Calculated properties

| Formula | Space group | System | measured | Theory | Remark | Result |
|---|---|---|---|---|---|---|
| ZnSiN2 | P3m1 | +1.5% uniaxial strain along [11-20], other dimensions held | - | mTASK | - | computed smallest direct gap 1.776 eV |
| SrZn3Si | #107 | - | - | PBEsol | doubtful | density of states within about 0.2 eV of the Fermi level 0.303 states/eV per atom |
| Ge2N2O | #36 | uniaxial strain ε = +1% along [010] | Ge2N2O (Cmc21): a = 9.312, b = 5.755, c = 5.105 Å (diffraction, on the paper's own axes) | r2SCAN | - | lattice constant a 9.308 Å; lattice constant b 5.832 Å; lattice constant c 5.121 Å; density 4.522 g/cm³; mean distance to the nearest neighbour 1.784 Å; shortest distance from O to its first shell of neighbours 1.758 Å |
| NaYBi2O6 | #146 | - | - | PBEsol | - | lowest optical phonon at the zone centre (negative if imaginary) 115.3 cm⁻¹ |